Computed values

Within MS-B86bl, SrPb$_2$Ti$_3$O$_9$ (space group Pm) is found to have a calculated largest E$_g$ near the Fermi energy of 2.337 eV and a calculated HOMO-LUMO energy gap ΔE$_{HL}$ of 2.337 eV.

In experiments on Sm2MnNiO6 (P21/c), the band gap is 1.41 eV (nanostructure, UV-visible). Within r²SCAN, double perovskite Sm$_2$MnNiO$_6$ is found to have a calculated largest E$_g$ near the Fermi energy of 0.465 eV and a calculated HOMO-LUMO energy gap ΔE$_{HL}$ of 0.465 eV.

As measured, undoped CaTiO3 (Pnma) has a band gap of 3.51 eV (powder, 295 K, UV-vis). As incorporated on the O sublattice (4-fold site) in CaTiO$_3$ (space group Imma) (sublattice concentration 1/24) was studied in WC (remark: doubtful), where its calculated largest E$_g$ near the Fermi energy equals 0.724 eV.

Within LAK, a neutral S-on-Se antisite (site 1 of 2) in CdZn5S4Se2 (space group Pm) (24-atom cell) is found to have a calculated largest E$_g$ near the Fermi energy of 2.487 eV and a calculated HOMO-LUMO energy gap ΔE$_{HL}$ of 2.487 eV.

Within HSE, Ba2Ag2AsSb (space group P-6m2) (remark: doubtful) is found to have a calculated largest E$_g$ near the Fermi energy of 0.395 eV.

In experiments on undoped GaN (wurtzite, P63mc), the band gap is 3.4 eV (at Γ). Ca substituting for Ga in rock-salt GaN (space group Fm-3m) (1 in 16) was studied in HSE, where its calculated largest E$_g$ near the Fermi energy equals 1.438 eV and its calculated HOMO-LUMO energy gap ΔE$_{HL}$ equals 0.000 eV.

Experiment gives undoped Sc2O3 (Ia-3) a band gap of 6.3 eV. Within GGA-PBEsol, W incorporated on the Sc sublattice (site 1 of 2) in cubic Sc$_2$O$_3$ (sublattice concentration 1/16) is found to have a calculated largest E$_g$ near the Fermi energy of 2.914 eV and a calculated HOMO-LUMO energy gap ΔE$_{HL}$ of 0.541 eV.

Within HSE, neutral interstitial Ar in LaNiO$_6$At (space group P312) (27-site supercell) is found to have a calculated largest E$_g$ near the Fermi energy of 1.361 eV and a calculated HOMO-LUMO energy gap ΔE$_{HL}$ of 1.361 eV.

In the lab, CsAgTeS3 (β-KAgTeS3 type) shows a band gap of 2.4 eV. Within r2SCAN+rVV10, CsAgTeS$_3$ (space group P2$_1$/c) is found to have a calculated largest E$_g$ near the Fermi energy of 2.083 eV and a calculated HOMO-LUMO energy gap ΔE$_{HL}$ of 2.083 eV.

Experiment gives undoped PdSe2 (layered pentagonal, Pbca) a band gap of 0.5 eV (optical transmission and reflection). Te incorporated on the Se sublattice in PdSe$_2$ (space group P2$_1$/c) (doped with 6.25% tellurium) was studied in revTPSS, where its calculated largest E$_g$ near the Fermi energy equals 0.298 eV and its calculated HOMO-LUMO energy gap ΔE$_{HL}$ equals 0.298 eV.

Within DD-RSH-CAM, Cu substituting for Mg (site 4 of 4) in Mg2SeTe (space group Cm) (1 in 16) (remark: doubtful) is found to have a calculated largest E$_g$ near the Fermi energy of 3.343 eV.

Within DFT-LDA, As incorporated on the Se sublattice (site 1 of 2) in Zn$_5$SSe$_2$Te$_2$ (space group Cm) (sublattice concentration 1/6) is found to have a calculated largest E$_g$ near the Fermi energy of 0.760 eV and a calculated HOMO-LUMO energy gap ΔE$_{HL}$ of 0.000 eV.

Within HSE, P incorporated on the O sublattice in AuOCl (space group R-3) (sublattice concentration 1/12) is found to have a calculated largest E$_g$ near the Fermi energy of 1.378 eV, a calculated HOMO-LUMO energy gap ΔE$_{HL}$ of 1.378 eV, a total spin moment per cell of 1 μ_B and a maximum site-projected spin moment of 0.333 μ_B.

Within GGA-PBEsol, Ni incorporated on the Co sublattice in AgCoF$_4$ (space group P2/m) (sublattice concentration 1/4) is found to have a calculated largest E$_g$ near the Fermi energy of 0.247 eV and a calculated HOMO-LUMO energy gap ΔE$_{HL}$ of 0.165 eV.

Ga substituting for Cd (site 3 of 6) in Cd3SSe2 (space group P3m1) (1 in 18) was studied in HSE, where its calculated largest E$_g$ near the Fermi energy equals 1.097 eV and its calculated HOMO-LUMO energy gap ΔE$_{HL}$ equals 0.000 eV.

Within vdW-DF3-opt1, Bi substituting for Ge in a sheet of Ge2PtSe2Te2 (1 in 10) (remark: doubtful) is found to have a calculated largest E$_g$ near the Fermi energy of 0.358 eV.

Within HSE, KInO$_2$ (space group R-3m) is found to have a calculated largest E$_g$ near the Fermi energy of 3.727 eV and a calculated HOMO-LUMO energy gap ΔE$_{HL}$ of 3.727 eV.

A neutral La vacancy in KLaGeSe4 (space group P21) (28-atom cell) was studied in r2SCAN+SOC, where its calculated largest E$_g$ near the Fermi energy equals 1.694 eV and its calculated HOMO-LUMO energy gap ΔE$_{HL}$ equals 0.000 eV.

P substituting for O in La2OS2 (space group Ibam) (1 in 6) was studied in TASK, where its calculated largest E$_g$ near the Fermi energy equals 1.424 eV and its calculated HOMO-LUMO energy gap ΔE$_{HL}$ equals 0.000 eV.

Within r²SCAN, neutral antisite Al on the As sublattice (site 3 of 5) in Ga$_5$Al$_2$As$_5$Sb$_2$ (space group P1) (28-site supercell) is found to have a calculated largest E$_g$ near the Fermi energy of 0.498 eV and a calculated HOMO-LUMO energy gap ΔE$_{HL}$ of 0.000 eV.

As measured, MgGeN2 (Pna21) has a band gap of 4.28 eV (film, optical transmittance). B incorporated on the Ge sublattice in orthorhombic MgGeN$_2$ (sublattice concentration 1/8) was studied in GGA-PBEsol (remark: doubtful: the cell isn't fully relaxed), where its calculated largest E$_g$ near the Fermi energy equals 2.623 eV and its calculated HOMO-LUMO energy gap ΔE$_{HL}$ equals 0.000 eV.

Within sX-LDA, a neutral In vacancy (site 2 of 4) in In$_4$Ga$_3$P$_6$As (space group Imm2) (28-site supercell) (remark: doubtful: the moment doesn't fit the electron count, so bands are partly filled on this k-mesh) is found to have a calculated largest E$_g$ near the Fermi energy of 0.701 eV, a calculated HOMO-LUMO energy gap ΔE$_{HL}$ of 0.000 eV, a total spin moment per cell of 0.700 μ_B and a maximum site-projected spin moment of 0.069 μ_B.

Within HSE, a neutral native As interstitial in K$_3$NaCu$_2$As$_2$ (space group Pm) (32-site supercell) is found to have a calculated largest E$_g$ near the Fermi energy of 0.895 eV, a calculated HOMO-LUMO energy gap ΔE$_{HL}$ of 0.000 eV, a total spin moment per cell of 1 μ_B and a maximum site-projected spin moment of 0.194 μ_B.

Within r²SCAN, Lu substituting for La in Ba2LaNbO6 (space group C2/m) (1 in 4) is found to have a calculated largest E$_g$ near the Fermi energy of 3.518 eV and a calculated HOMO-LUMO energy gap ΔE$_{HL}$ of 3.518 eV.